| crystal | symmetry | system | method | remark | result | lab value |
|---|---|---|---|---|---|---|
| Cs2Sn2Se2S3 | C2/c | - | r2SCAN+rVV10 | - | calculated density 4.51 g/cm^3; energy relative to competing phases 13 meV atom⁻¹; cohesive energy per atom 3.48 eV per atom | - |
| Na2WTcO6 (sodium tungsten technetium oxide) | Fm-3m | - | r2SCAN+U | - | calculated density 6.07 g/cm^3; energy relative to competing phases 32 meV atom⁻¹; N(EF) 0.08 per eV per atom | - |
| CsMnVO4 (cesium manganese vanadium oxide) | R-3m | - | r2SCAN+U | - | net magnetic moment μ 0.0 μ_B/atom | - |
| KNaNb2O4 (potassium sodium niobium oxide) | R-3m | - | r2SCAN+rVV10 | - | net magnetic moment μ 0.0 μ_B/atom | - |
| Ca2NiSbO6 | P-1 | - | PBEsol+U | - | high-frequency dielectric constant 9.85; lowest optical phonon frequency at Γ 97 cm^-1; highest Γ-point phonon frequency including LO–TO splitting 656 cm^-1 | - |
| Tm2In | P63/mmc | compare: mixture | RPBE | 4f levels left out | volume calculated with the RPBE functional 28.16 Å^3/atom; RPBE formation energy -0.327 eV per atom | volume 26.58 Å³/atom (diffraction) |
| CdWCl6 (cadmium tungsten chloride) | P-6m2 | no spin | r2SCAN+D4 | - | formation enthalpy -1.0 eV per atom | - |
| TaFe3B2 (tantalum iron boride) | P6/mmm | - | DFT (r2SCAN) | - | atomic volume 10 Å^3/atom | - |
| fluorite-type SrCl2 | Fm-3m | - | r2SCAN+rVV10 | - | formation enthalpy -2.9 eV per atom | formation enthalpy -828.9 kJ/mol (cubic, 298 K) |
| TiTe2O6 | P2_1/c | - | DFT (r2SCAN) | - | formation enthalpy -1.7 eV per atom | - |
| NaCaSbO4 | P2_1 | - | DFT (r2SCAN) | - | atomic volume 13 Å^3/atom | - |
| CsMnS2 | I-42d | - | r2SCAN+rVV10 | - | net magnetic moment μ 1.0 μ_B/atom | - |
| LiVTe2 | P-3m1 | - | DFT (r2SCAN) | - | net magnetic moment μ 0.5 μ_B/atom | - |
| intermetallic CsNi8Bi8 | P422 | - | r2SCAN+rVV10 | - | formation enthalpy 0.0 eV per atom | - |
| Mn2VO6 (manganese vanadium oxide) | P-1 | - | r2SCAN+U | - | net magnetic moment μ 0.0 μ_B/atom | - |
| intermetallic ScMnFe | Imma | - | DFT (r2SCAN) | - | net magnetic moment μ 0.0 μ_B/atom | - |
| PbEu3S4 (lead europium sulfide) | Cmmm | - | r2SCAN+U, with Eu²⁺ and U = 5 eV | - | bottom of the unoccupied 4f states (r2SCAN+U) 10.5 eV; position of the highest occupied 4f level (r2SCAN+U) 0.4 eV | - |
| Ta3Co3B2P | P-62m | - | DFT (r2SCAN) | - | maximum magnetic moment on an individual atom 0.63 Bohr magnetons; saturation magnetisation μ_0M_s 0.21 T; magnitude of the spin polarization at the Fermi level 35 %; ferromagnetic stabilization energy relative to the lowest competing magnetic order 6 meV per magnetic atom | - |
| intermetallic MnAu3 | Pmmn | - | DFT (r2SCAN) | - | maximum magnetic moment on an individual atom 4.31 Bohr magnetons; saturation magnetisation μ_0M_s 0.76 T; magnitude of the spin polarization at the Fermi level 22 %; ferromagnetic stabilization energy relative to the lowest competing magnetic order 26 meV per magnetic atom | - |
| BaAg2SnSe4 | I222 | - | r2SCAN+rVV10 | - | calculated density 5.88 g/cm^3; energy relative to competing phases -24 meV atom⁻¹; cohesive energy per atom 3.72 eV per atom | density 5.941 g/cm³ (orthorhombic, X-ray density) |
| SnSe (tin selenide) | P6_3mc | - | rev-vdW-DF2 | - | formation enthalpy -0.4 eV per atom | SnSe (Pnma): formation enthalpy -86.4 kJ/mol, or -0.448 eV/atom |
| Cs2SrH4 | I4/mmm | - | DD-RSH-CAM with spin-orbit coupling | - | calculated energy by which the lowest direct gap exceeds the band gap with the DD-RSH-CAM functional 0.00 eV | - |
| LiClO4 | P-43m | - | DFT (PBE) | - | formation enthalpy -0.5 eV per atom | LiClO4 (Pnma): formation enthalpy -91 kcal/mol (298 K) |
| Be7Se4S3 | R3 | - | HSEsol | - | net magnetic moment μ 0.0 μ_B/atom | - |